First-principles data

1. FePtNi2 [P2/m, monoclinic]: DFT-PBEsol volume per atom 12.0 A^3/atom
2. BaPbTi2O6 [Amm2], -1.5% biaxial strain in the (001) plane: PET-OMAD-S+D3(BJ) (machine-learned potential) strain energy 6.160 meV per atom, average in-plane normal stress (+ tensile, − compressive) -5.527 GPa
3. ordered Cd0.6Hg0.2Zn0.2Se [Cm, monoclinic]: DFT-PBEsol B_0 54 GPa
4. ordered Mg0.75Zn0.25O [P4/mmm, tetragonal], pressurized to 10 GPa: DFT-PBE volume per atom 9.3 A^3/atom
5. TiWN [P3m1, trigonal]: DFT-PBEsol B_0 274 GPa
6. TaNbCN [P3m1, trigonal]: DFT-PBEsol a-axis length 3.008 Å, c-axis lattice parameter 5.442 Å, mass per unit volume 11.68 g/cm³, nearest-neighbor distance averaged over all atoms 2.197 Å, shortest bond length from C to its first coordination sphere 2.189 Å, maximum first-shell bond length around carbon 2.190 Å
7. CdCl2-type NiCl2, pressurized to 4.5 GPa: PET-OMat-S+D3(BJ) (machine-learned potential) (remark: without LO-TO splitting) ω_max(Γ) 298 1/cm
8. ordered Sc0.5In0.25Al0.25N [Pmmm, orthorhombic]: GW (G₀W₀@PBE) calculated minimum direct energy gap 1.910 eV
9. MoReS2Se2 [P-6m2, hexagonal], +1% (0001) biaxial strain: r2SCAN+D3(BJ) density of states within about 0.2 eV of the Fermi energy 0.556 states/eV per atom, strain energy 1.858 meV per atom, average in-plane normal stress (+ tensile, − compressive) 1.450 GPa
10. InAlO3 [P63/mmc, hexagonal], keeping the InGaO3 lattice: MACE-MPA-0 (machine-learned potential) C44 101.5 GPa, isotropic Poisson ratio (VRH) 0.254, longitudinal acoustic velocity (polycrystalline average) 6.720 km/s, speed of sound (shear waves, polycrystal) 3.861 km/s, Θ_D (elastic) 557.5 K
11. CoZnO2 [P3m1, trigonal]: rigid-ion Morse (force field) volume per atom 11.8 A^3/atom
12. CdCuO2 [R3m, rhombohedral], +0.5% axial strain in the [0001] direction: DFT-PBE (remark: doubtful) uniaxial tensile stress (negative in compression) 0.307 GPa
13. Se5S [P1, triclinic], +2% [001] uniaxial strain, lateral dimensions fixed: rev-vdW-DF2 calculated minimum direct energy gap 0.653 eV
14. RbBSe3 [P21/c, monoclinic], +1.6% (100) biaxial strain: DFT (r2SCAN) a-axis length 7.289 Å, lattice constant b 12.70 Å, c-axis lattice parameter 6.324 Å, mass per unit volume 3.908 g/cm³, nearest-neighbor distance averaged over all atoms 2.361 Å, shortest bond length from Se to its first coordination sphere 2.050 Å [expt.: RbBSe3 (P21/c): a = 7.279, b = 12.385, c = 6.169 Å (X-ray diffraction, on the paper's own axes)]
15. ScBi2AlO6 [R3, rhombohedral]: SevenNet-0 (machine-learned potential) (remark: without LO-TO splitting) ω_max(Γ) 670 1/cm
16. CaIn2Se4 [Aem2, orthorhombic]: DFT-PBE (remark: doubtful) orientationally averaged effective hole mass (harmonic average) 0.952 m_e
17. TiAl3 [Pmm2, orthorhombic]: EAM (force field) energy difference ΔE with respect to the C2/m phase -38.71 meV per atom
18. NbP [I41md, tetragonal]: optB88-vdW B_0 184 GPa [expt.: bulk modulus 207 GPa (synchrotron XRD in a diamond anvil cell)]
19. CuO, sheet: DFT (LDA) work function φ 5.31 eV
20. Sc3In3AlN7 [Cm, monoclinic]: DFT-PBE calculated minimum direct energy gap 1.360 eV
21. SnSi2 [Cm, monoclinic]: HSE06@PBE calculated minimum direct energy gap 1.023 eV
22. MgGa2P2 [P63/mmc, hexagonal]: PET-OMAD-S (machine-learned potential) volume per atom 19.0 A^3/atom
23. ZrSiC2 [P63mc, hexagonal]: PET-OMat-S (machine-learned potential) lowest zone-center optical phonon frequency (negative if imaginary) 62.47 1/cm
24. ordered AlSe0.75S0.25 [P3m1, trigonal], +3% (0001) biaxial strain: HSE06@PBE calculated bandgap 1.75 eV
25. Sb2Se2Te, isolated sheet, biaxial in-plane strain ε = +1.5%: DFT-PBE lowest zone-center optical phonon frequency (negative if imaginary) 42.23 1/cm
26. BiScO3 [R3m, rhombohedral]: LAK calculated minimum direct energy gap 3.925 eV
27. ZrPtSe4 [P2/c, monoclinic], -0.5% (100) biaxial strain: PBE+D3(BJ) lowest zone-center optical phonon frequency (negative if imaginary) -59.92 1/cm
28. Cs4PF [Pmn21, orthorhombic], +4.5% (001) biaxial strain: DFT-PBEsol density of states within about 0.4 eV of the Fermi energy 0.309 states/eV per atom, strain energy 14.29 meV per atom, average in-plane normal stress (+ tensile, − compressive) 1.112 GPa
29. ordered Al0.75Ga0.25P [P-43m, cubic], -0.75% axial strain in the [001] direction: DFT-PBEsol static k value 11.1
30. SnSeTe, isolated sheet: DFT-PBEsol (remark: doubtful) work function φ 5.07 eV
31. wurtzite ZnO [P63mc, hexagonal], [0001]–[11-20] shear strain: +1.8%: DFT (r2SCAN) (remark: doubtful: it includes the strain energy of another functional's geometry) strain energy 0.495 meV per atom
32. VNbAs2Cl2 [P2/m, monoclinic]: DFT (r2SCAN) highest spin moment of any atom 1.878 Bohr magnetons